First-principles data

crystal; symmetry; method; volume [Å³/atom]; lab value
Heusler GeMnRh₂; No. 225; RPBE; 14; -
B2 ruthenium monoaluminide; No. 221; BEEF-vdW; 14; volume = 13.39 Å³/atom (diffraction)